Pt6Ca8BNF48 (R-3), spin polarisation off by r2SCAN0 -> volume per atom 14.0 Å3/atom
Ruddlesden-Popper Fe2Sr3O6 (100) (I4/mmm) by r²SCAN -> surface energy γ 0.96 J m⁻²
Ru4Cu3CaO12 (310) (Im-3) by PBEsol -> surface energy γ 1.45 J m⁻²
GeTe2 (I-42d), (101) surface by r2SCAN+rVV10 -> surface energy γ 0.33 J m⁻²
Ga2Ag (001) (P4/mmm) by r²SCAN -> r²SCAN adsorption energy E_ads of molecularly adsorbed H2O -0.15 eV
rhombohedral LaOF (R-3m) by vdW-DF3-opt2 -> volume per atom 15.8 Å3/atom; vs measured: volume = 15.96 Å³/atom (diffraction)
Ga7TiB8F32 (001) (P1) by r²SCAN (remark: perhaps lowered by a distortion) -> surface energy γ 0.11 J m⁻²
KSbClF3 (Pbca) by PBE0 -> formation energy from the elements -2.33 eV/atom